- ZnSeSC2O6F6 [R3]: r²SCAN+D4 (remark: doubtful: it includes the strain energy of another functional's geometry) alloy formation enthalpy from the R$\bar{3}$ parent compounds ZnS$_{2}$C$_{2}$O$_{6}$F$_{6}$ and ZnSe$_{2}$C$_{2}$O$_{6}$F$_{6}$ 1.527 meV/atom
- ordered MgZn$_{0.5}$Cd$_{0.5}$TiO$_{4}$ [No. 44]: r²SCAN+D3(BJ)-ATM calculated bandgap 2.70 eV
- gamma-GaSe [No. 160], uniaxial [1$\bar{1}$00] strain of -2%: rVV10 average volume per atom 25.4 Å³ per atom; vs observed: unstrained GaSe (P63/mmc): volume = 24.24 Å³/atom (diffraction)
- chalcopyrite Ga2PAs [I-42d]: PBE0 calculated minimum direct band gap 2.640 eV; vs observed: GaP0.5As0.5 (alloy, F-43m): smallest direct gap = 2.04 eV (polycrystal, 1e+17 carriers per cm³, 300 K, electroreflectance)
- ordered Cd$_{0.2}$Hg$_{0.8}$Se [No. 82]: r²SCAN+D4 (remark: doubtful: it includes the strain energy of another functional's geometry) formation energy -0.33 eV atom⁻¹
- In2Al3N5 [R3m], +2% biaxial strain in the (0001) plane: SevenNet-0+D3(BJ) (machine-learned potential) average volume per atom 12.9 Å³ per atom
- AlP [No. 187]: DFT (PBEsol) formation energy -0.17 eV atom⁻¹; vs observed: AlP (sphalerite, F-43m): formation enthalpy = -166.6 kJ/mol
- MgZnAl [No. 74]: r²SCAN-L formation energy -0.04 eV atom⁻¹
- Ga6N5P [P31m]: PET-MAD-S 1.6+D3(BJ) (machine-learned potential) (remark: without LO-TO splitting) highest-frequency Γ mode without LO–TO splitting 664 cm^-1
- HfTi$_{2}$Pt$_{9}$ [No. 164]: DFT (PBEsol) B$_{0}$ 263 GPa
- TiRuIrGa [No. 216]: DFT (r2SCAN) (remark: without LO-TO splitting) highest-frequency Γ mode without LO–TO splitting 257 cm^-1
- Al$_{4}$BSb$_{5}$ [No. 160]: SCAN+rVV10 average volume per atom 27.1 Å³ per atom